First-principles data

crystal & symmetry & case & method & remark & longitudinal wave speed c$_L$ in a polycrystal [km s⁻¹] & polycrystalline transverse sound velocity [km s⁻¹] & Θ$_D$ (elastic) [K] & measured \\
\hline
cubic ordered GaSb$_{0.25}$As$_{0.75}$ & P$\bar{4}$3m, cubic & in the unit cell of In$_4$SbAs$_3$ & DFT-PBE & doubtful & 3.333 & 2.324 & 237.8 & - \\
cubic Sb$_2$Ti$_2$O$_7$ & Fd$\bar{3}$m, cubic & - & SevenNet-0 (machine-learned potential) & - & 6.753 & 3.416 & 494.4 & - \\
rock-salt SnS & - & - & PW91 & - & 4.412 & 2.510 & 284.9 & SnS (Pnma): longitudinal speed of sound 3715 m/s (ultrasonic pulse echo), transverse speed of sound 1701 m/s (ultrasonic pulse echo); SnS (orthorhombic, Pnma): Debye temperature 270 K (80 K) \\
antifluorite PbMg$_2$ & - & - & vdW-DF-cx & - & 3.821 & 2.224 & 244.2 & Debye temperature 274 K \\
YPtBi & F-43m & - & PET-OMat-S (machine-learned potential) & - & 3.570 & 1.995 & 224.4 & Debye temperature 222 K (single crystal, calorimetric, relaxation calorimetry) \\
ZnSe & Fm-3m & - & PET-OMat-S (machine-learned potential) & - & 4.445 & 2.306 & 285.6 & ZnSe (F-43m): longitudinal speed of sound 4.58 km/s, transverse speed of sound 2.46 km/s, Debye temperature 289 K (calorimetric, low-temperature heat capacity) \\
InAlSb2 & R3m & - & DFT-r2SCAN & - & 4.136 & 2.336 & 243.0 & - \\
cubic Mg$_2$Lu & Fd$\bar{3}$m, cubic & - & MACE-MPA-0 (machine-learned potential) & - & 3.883 & 2.239 & 252.9 & - \\
cubic RuFe & Pm$\bar{3}$m, cubic & - & PET-OMat-S (machine-learned potential) & not the ground state & 5.507 & 3.014 & 426.0 & - \\
rock-salt PbSe & Fm$\bar{3}$m, cubic & - & DFT-PBE & - & 3.297 & 1.908 & 202.1 & longitudinal speed of sound 3200 m/s (300 K, ultrasonic pulse-echo), transverse speed of sound 1750 m/s (300 K, ultrasonic pulse-echo), Debye temperature 141 K (rock-salt) \\
cubic Ni$_3$Sb & Pm$\bar{3}$m, cubic & - & CHGNet 0.3.0 (machine-learned potential) & - & 5.074 & 1.991 & 286.3 & - \\
tetragonal Au & I4/mmm, tetragonal & - & EAM (force field) & doubtful & 3.253 & 1.196 & 157.2 & Au (Fm-3m): longitudinal speed of sound 3.24 km/s (approximate), Debye temperature 165 K (compiled low-temperature limit); Au (phase not stated): transverse speed of sound 1.2 km/s (hard drawn, isotropic) \\
cubic SnInK & F$\bar{4}$3m, cubic & - & DFT-PBE & - & 2.845 & 1.583 & 159.8 & - \\
B2 LuIr & Pm-3m & - & SevenNet-0 (machine-learned potential) & - & 3.455 & 1.391 & 176.1 & Debye temperature 254.7 K (cubic, CsCl type, calorimetric, relaxation calorimetry) \\
cubic AgFe$_3$ & Pm$\bar{3}$m, cubic & - & EAM (force field) & - & 4.508 & 2.256 & 314.5 & - \\
Cd3GaN & Pm-3m & - & PET-OMat-S (machine-learned potential) & - & 3.329 & 1.171 & 145.4 & - \\
KAs2 & Fd-3m & - & MACE-MPA-0 (machine-learned potential) & - & 4.232 & 2.116 & 244.3 & - \\
cubic ReMoSr$_2$O$_6$ & Fm$\bar{3}$m, cubic & - & MACE-MPA-0 (machine-learned potential) & - & 5.976 & 3.056 & 429.6 & - \\
cubic Al$_2$BiLaO$_6$ & Fm$\bar{3}$m, cubic & in the unit cell of LaYAl$_2$O$_6$ & SevenNet-l3i5 (machine-learned potential) & - & 6.839 & 3.815 & 573.9 & - \\
cubic TiN & Fm$\bar{3}$m, cubic & in the unit cell of ZrN & PET-MAD-S 1.6 (machine-learned potential) & - & 6.770 & 4.301 & 612.3 & unstrained TiN (B1, Fm-3m): Debye temperature 636 K (calorimetric, computed per mole of metal atoms only, low-temperature specific heat) \\
cubic Ba2BiTaO6 & Fm-3m & - & PET-MAD-S 1.6 (machine-learned potential) & - & 5.170 & 2.780 & 367.6 & - \\
cubic GaSc$_3$N & Pm$\bar{3}$m, cubic & - & MACE-MPA-0 (machine-learned potential) & - & 7.365 & 4.554 & 583.6 & - \\
cubic AlRu$_2$Nb & Fm$\bar{3}$m, cubic & - & PET-OMat-S (machine-learned potential) & - & 6.465 & 3.552 & 479.4 & - \\
MnTe2 & Pa-3 & - & PET-OMat-S (machine-learned potential) & - & 4.045 & 2.518 & 297.4 & - \\